DFT results

Task: estimate the PBEsol result for Zr<sub>3</sub>Ge<sub>3</sub>N<sub>8</sub> (space group C2, #5).
Answer: calculated widest gap near the Fermi level 1.607 eV and calculated gap between filled and empty levels 1.607 eV

Q: What does HSE06 give for B incorporated on the C sublattice (BC) (next to 1 Si) in ZrSiC<sub>2</sub> (space group R3m, #160) (biaxially strained by +3.6% in the ordered crystal's own (0001) plane, 1 out of 14)?
A: The calculated widest gap near the Fermi level is 1.106 eV, the calculated gap between filled and empty levels is 0.000 eV, the net spin moment of the cell is 1 μB and the largest spin moment on one atom is 0.265 μB.

Task: estimate the HSE06 result for 2H-WS2 (space group P63/mmc).
Answer: calculated widest gap near the Fermi level 1.593 eV and calculated gap between filled and empty levels 1.593 eV
In the lab, it shows a band gap of 1.35 eV (indirect).

Task: estimate the HSE06@PBE result for GaAlO<sub>3</sub> (space group P2<sub>1</sub>, #4).
Answer: calculated widest gap near the Fermi level 5.174 eV and calculated gap between filled and empty levels 5.174 eV
As measured, GaAlO3 (alloy, R-3c) has a band gap of 6.45 eV (film, XPS energy-loss onset).

Task: estimate the HSE06@PBE result for Sb<sub>4</sub>Se<sub>3</sub>Te<sub>3</sub> (space group Pm, #6).
Answer: calculated widest gap near the Fermi level 0.583 eV and calculated gap between filled and empty levels 0.583 eV
Experimentally, Sb2Se1.5Te1.5 (alloy) has an optical gap of 0.09 eV (optical properties).

Task: estimate the PBEsol+D3(BJ) result for I substituting for Te in InGaSeTe (space group R3m) (under -1.5% of biaxial strain in the (0001) plane (on the ordered crystal's own axes), 14.3% I).
Answer: calculated widest gap near the Fermi level 0.466 eV and calculated gap between filled and empty levels 0.000 eV

Task: estimate the HSE06 result for a sheet of AgBiPCl (+1% in-plane biaxial strain).
Answer: calculated widest gap near the Fermi level 0.610 eV and calculated gap between filled and empty levels 0.610 eV

Q: What does PBE give for orthorhombic RuTe<sub>2</sub>?
A: The calculated widest gap near the Fermi level is 0.277 eV and the calculated gap between filled and empty levels is 0.277 eV.
When RuTe2 (phase not stated) is measured, the band gap is 0.25 eV.